Task: estimate the PBEsol result for TaNb2Ag6In3 (space group Cmmm).
Answer: average DOS within approximately ±0.4 eV of the Fermi level 0.565 states/eV per atom, modulus of rigidity (Hill average) 31.03 GPa, Young's modulus (Voigt–Reuss–Hill average) 85.60 GPa, Voigt-Reuss-Hill Poisson ratio ν_VRH 0.379, longitudinal sound speed in the polycrystalline material 3.908 km s⁻¹ and polycrystalline transverse sound velocity 1.723 km s⁻¹

Task: estimate the PBEsol result for TiRuPtAl (space group I-4m2).
Answer: average DOS within approximately ±0.4 eV of the Fermi level 0.335 states/eV per atom and highest Γ-point phonon frequency of the simulation cell 385.9 cm^-1

Q: What does PBEsol+SOC give for VAu5 (space group P2/m)?
A: The average DOS within approximately ±0.4 eV of the Fermi level is 0.712 states/eV per atom, the largest on-site spin moment is 2.257 μ_B and the maximum on-site orbital magnetic moment (absolute value) is 0.066 μ_B.

Q: What does HSEsol give for WAlO4 (space group P2_1/c) (remark: doubtful: a missing or small moment may come from starting with too little spin, or none)?
A: The average DOS within approximately ±0.4 eV of the Fermi level is 0.304 states/eV per atom.

Task: estimate the PBEsol result for Ca3LaCd4Si4 (space group C2/m).
Answer: average DOS within approximately ±0.4 eV of the Fermi level 0.361 states/eV per atom, modulus of rigidity (Hill average) 33.79 GPa, Young's modulus (Voigt–Reuss–Hill average) 83.69 GPa, highest Γ-point phonon frequency of the simulation cell 301.0 cm^-1, Voigt-Reuss-Hill Poisson ratio ν_VRH 0.238 and longitudinal sound speed in the polycrystalline material 4.429 km s⁻¹

Task: estimate the r²SCAN result for rock salt lanthanum monoselenide.
Answer: average DOS within approximately ±0.4 eV of the Fermi level 0.543 states/eV per atom, modulus of rigidity (Hill average) 35.00 GPa, Young's modulus (Voigt–Reuss–Hill average) 90.59 GPa, elastic stiffness constant C11 178.6 GPa, elastic stiffness constant C12 20.74 GPa and elastic stiffness constant C44 18.85 GPa

Task: estimate the r²SCAN result for Hf6C2O (space group P-31m).
Answer: average DOS within approximately ±0.4 eV of the Fermi level 0.674 states/eV per atom and highest Γ-point phonon frequency of the simulation cell 602.7 cm^-1

Q: What does vdW-DF3-opt2 give for YAgGa2Al (space group F222)?
A: The average DOS within approximately ±0.4 eV of the Fermi level is 0.237 states/eV per atom.

Task: estimate the r²SCAN result for ZrCuSn (space group P-6m2).
Answer: average DOS within approximately ±0.4 eV of the Fermi level 0.408 states/eV per atom, directionally averaged bare plasma frequency 1.760 eV, free-carrier plasma energy in the ab plane 1.649 eV, c-axis Drude plasma frequency 1.963 eV, ρ × λ (directional average) 39.70 10⁻¹⁶ Ω m² and resistivity–mean free path product in the basal plane 44.01 10⁻¹⁶ Ω m²

Task: estimate the mBEEF result for Ga3N2As (space group P3m1) (+2% biaxial strain in the (10-10) plane).
Answer: average DOS within approximately ±0.4 eV of the Fermi level 0.093 states/eV per atom

Task: estimate the LDA (VWN) result for Ir4Cu (space group I4/m).
Answer: average DOS within approximately ±0.4 eV of the Fermi level 0.940 states/eV per atom

Q: What does PBEsol give for Zr2Ti3VC6 (space group P4/mmm)?
A: The average DOS within approximately ±0.4 eV of the Fermi level is 0.291 states/eV per atom, the modulus of rigidity (Hill average) is 176.1 GPa, the Young's modulus (Voigt–Reuss–Hill average) is 429.1 GPa, the elastic stiffness constant C11 is 480.4 GPa, the elastic stiffness constant C12 is 155.4 GPa and the elastic stiffness constant C13 is 114.9 GPa.

Q: What does r²SCAN give for LaNi4Ge (space group Cmmm)?
A: The average DOS within approximately ±0.4 eV of the Fermi level is 0.626 states/eV per atom and the highest Γ-point phonon frequency of the simulation cell is 282.1 cm^-1.

Q: What does LDA give for SrTaO3 (space group P4/mbm)?
A: The average DOS within approximately ±0.4 eV of the Fermi level is 0.228 states/eV per atom, the modulus of rigidity (Hill average) is 90.66 GPa, the Young's modulus (Voigt–Reuss–Hill average) is 236.0 GPa, the elastic stiffness constant C11 is 279.7 GPa, the elastic stiffness constant C12 is 153.6 GPa and the elastic stiffness constant C13 is 121.6 GPa.

Task: estimate the r²SCAN+D3(BJ) result for Y2AlSi2 (space group C2/m).
Answer: average DOS within approximately ±0.4 eV of the Fermi level 0.422 states/eV per atom

Task: estimate the HSEsol+SOC result for Pt3Cd (space group R-3m).
Answer: average DOS within approximately ±0.4 eV of the Fermi level 0.643 states/eV per atom

Q: What does PBEsol give for WMnCoGa (space group I4/mmm)?
A: The average DOS within approximately ±0.4 eV of the Fermi level is 0.819 states/eV per atom, the modulus of rigidity (Hill average) is 94.19 GPa, the Young's modulus (Voigt–Reuss–Hill average) is 250.7 GPa, the highest Γ-point phonon frequency of the simulation cell is 292.7 cm^-1, the Voigt-Reuss-Hill Poisson ratio ν_VRH is 0.331 and the longitudinal sound speed in the polycrystalline material is 5.479 km s⁻¹.

Task: estimate the LDA result for FeIr2Rh2 (space group Cm) (remark: not the ground state).
Answer: average DOS within approximately ±0.4 eV of the Fermi level 1.219 states/eV per atom, spin polarisation of the electronic states near the Fermi level 1.28 % and largest on-site spin moment 2.378 μ_B

Task: estimate the r²SCAN result for niobium hemicarbide (space group P-3m1).
Answer: average DOS within approximately ±0.4 eV of the Fermi level 0.407 states/eV per atom

Task: estimate the LDA result for TaMoB2 (space group C2).
Answer: average DOS within approximately ±0.4 eV of the Fermi level 0.342 states/eV per atom

Task: estimate the LDA (VWN) result for TiNbWAl (space group I4/mmm).
Answer: average DOS within approximately ±0.4 eV of the Fermi level 0.623 states/eV per atom

Task: estimate the r²SCAN+rVV10 result for ZrMoSi2 (space group Pmc2_1).
Answer: average DOS within approximately ±0.4 eV of the Fermi level 0.605 states/eV per atom

Q: What does HSE06 give for LiSn (space group P2/m)?
A: The average DOS within approximately ±0.4 eV of the Fermi level is 0.246 states/eV per atom.

Task: estimate the LDA+SOC result for MnGa4 (space group Im-3m) (2 GPa).
Answer: average DOS within approximately ±0.4 eV of the Fermi level 0.514 states/eV per atom, largest on-site spin moment 0.834 μ_B and maximum on-site orbital magnetic moment (absolute value) 0.003 μ_B
In experiments on MnGa4 (Im-3m), the ordered moment is 0.8 μB (for Mn, at 1.5 K, by neutron powder diffraction, on a polycrystal).